1. rhombohedral Ni₂AgIn₄ (space group R3̄m, No. 166): HSE06 volume 20.0 A^3/atom
2. cubic yttrium hexaboride (space group Pm3̄m, No. 221), +1% [111] uniaxial strain: r2SCAN volume 9.8 A^3/atom
3. hexagonal Zn₃S₂Se (space group P6₃mc, No. 186), external pressure of 2 GPa: PBEsol volume 19.7 A^3/atom
4. MnPd (space group P4/mmm): LDA (remark: not the ground state) volume 13.8 A^3/atom [experiment: volume = 14.84 Å³/atom (diffraction)]
5. orthorhombic In₂B₃N₄As (space group Imm2, No. 44): rev-vdW-DF2 volume 11.6 A^3/atom
6. orthorhombic Rb₂Ag₂ZrSe₄ (space group C222, No. 21), external pressure of 1 GPa: PET-OMAD-S (machine-learned potential) volume 27.8 A^3/atom
7. Be3Hg3SeTe5 (space group P3m1): r2SCAN volume 27.8 A^3/atom
8. monoclinic C₁₂H₄Br₄O₂ (space group P2₁/c, No. 14), external pressure of 2 GPa: r2SCAN+D3(BJ) volume 13.0 A^3/atom [experiment: C12H4Br4O2 (P21/c) at ambient pressure: volume = 14.55 Å³/atom (100 K, diffraction)]
9. orthorhombic NiCuAl (space group Imma, No. 74), external pressure of 4.5 GPa: HSEsol volume 11.8 A^3/atom
10. NbTiMoCo (space group P4mm): PET-OMat-S (machine-learned potential) volume 15.2 A^3/atom
11. monoclinic In₂SeS (space group Cm, No. 8): HSE06+D3 (remark: doubtful: it relaxed to a cell whose proportions differ from the given one's by over 8%) volume 26.8 A^3/atom
12. cubic BaLaPt₄ (space group F4̄3m, No. 216): PBEsol volume 19.8 A^3/atom
13. monoclinic C₄H₂N₄S₄ (space group C2/c, No. 15), external pressure of 1.5 GPa: PET-OMat-S+D3(BJ) (machine-learned potential) volume 13.1 A^3/atom [experiment: C4H2N4S4 (C2/c) at ambient pressure: volume = 15.05 Å³/atom (291 K, diffraction)]
14. rhombohedral Be₂HgZn₂Se₅ (space group R3m, No. 160), +0.75% [112̄0] uniaxial strain: r2SCAN volume 21.8 A^3/atom
15. Ag4Au5Mn (space group P2/m): HSE06 (remark: not the ground state) volume 17.5 A^3/atom
16. Ag2CO3 (space group P21/m): PBEsol volume 12.3 A^3/atom [experiment: volume = 12.57 Å³/atom (diffraction)]